Computed values

crystal, symmetry, functional, remark, result, measured
Tl2BaO4, No. 87, r²SCANh, -, calculated minimum direct energy gap 1.80 eV; density 6.84 g cm⁻³; energy above the convex hull of competing phases 148 meV/atom, -
ε-GaSe, -, QSGW with the vertex, -, QP energy gap at the vertex-corrected QSGW level 2.17 eV; Eg^dir (QSGW + vertex) 2.19 eV, "band gap = 2.03 eV (300 K, quoted from Bube 1960), smallest direct gap = 2.03 eV (ε, single crystal, 300 K, from excitonic lineshape fit to absorption edge, E perpendicular to c, optical absorption)"
Li11Nb12O36, No. 1, r²SCAN, the magnetic order is undecided, magnetic moment 0.0 Bohr magnetons per atom, -
Ga2Ge2SeS, No. 156, r²SCAN+D4, -, calculated Kane parameter Ep for the transition across the lowest direct bandgap 0.28 eV, -